DFT results

Ti2ZnMgO6 in C2/c, No. 15; rigid-ion Morse (force field) (remark: doubtful: it relaxed to a cell whose proportions differ from the given one's by over 8%); volume: 13.6 Å³/atom
rock salt tantalum(IV) carbide; DFT (PBE); volume: 11.2 Å³/atom [measured: volume = 11.04 Å³/atom (diffraction)]
W2Mo2SSe7 in Pm, +3% biaxial strain in the (001) plane; PET-OMat-S+D3(BJ) (machine-learned potential); volume: 20.5 Å³/atom
CdTl2GeTe4 in I-42m, No. 121, [001] axis strained uniaxially by +1%; DFT (PBE); volume: 34.2 Å³/atom [measured: unstrained CdTl2GeTe4 (I-42m): volume = 31.08 Å³/atom (175 K, diffraction)]
AuSbS2 in C2/m, No. 12, at 0.5 GPa; PBE+D3; volume: 21.2 Å³/atom
Na6S5O in P31m, No. 157, +1.2% equibiaxial strain in (0001); DFT (PBEsol); volume: 21.2 Å³/atom
GeSi2O6 in C222, +1% uniaxial strain along [010]; CHGNet 0.3.0 (machine-learned potential); volume: 14.9 Å³/atom
tetragonal silicon(IV) sulfide, [100] axis strained uniaxially by -1.5%; SevenNet-l3i5 (machine-learned potential); volume: 23.1 Å³/atom [measured: unstrained SiS2 (I-42d): volume = 21.34 Å³/atom (diffraction)]
NiCoW2 in Fm-3m, No. 225, at 6 GPa; DFT (PBEsol); volume: 12.7 Å³/atom
ZnCdMg2Se4 in P4/mmm, No. 123, -2.25% equibiaxial strain in (110); SevenNet-0 (machine-learned potential); volume: 20.9 Å³/atom
Ni2Pt2Co2FeMn in P4/mmm, No. 123, -1.2% equibiaxial strain in (001); DFT (PBE); volume: 12.5 Å³/atom
wurtzite ZnS in P63mc, +1% biaxial strain in the (0001) plane; Stillinger-Weber (force field); volume: 19.9 Å³/atom [measured: unstrained ZnS (P63mc): volume = 19.81 Å³/atom (diffraction)]